Calculated properties

1. HHgCl3 in P-1: SCAN+rVV10 mean atomic volume 24 Å³ per atom
2. TaNbNi4Al6 in I4/mmm: r²SCAN+rVV10 mean atomic volume 13 Å³ per atom
3. Mg2CdZnO4 in Pmmm: rVV10 mean atomic volume 11 Å³ per atom
4. MnSe in R-3m: N12 mean atomic volume 18 Å³ per atom [experimental value: MnSe (P63mc): volume 24.70 Å³/atom (diffraction)]
5. In3GaPSb3 in Pm: DFT-PBEsol mean atomic volume 31 Å³ per atom
6. SnTaS3Se in P3m1: rev-vdW-DF2 mean atomic volume 22 Å³ per atom
7. Nb2In in I4/mmm: DFT-r2SCAN mean atomic volume 19 Å³ per atom
8. SrMgZn2HF7 in Amm2: PET-MAD-S 1.6+D3(BJ) (machine-learned potential) mean atomic volume 13 Å³ per atom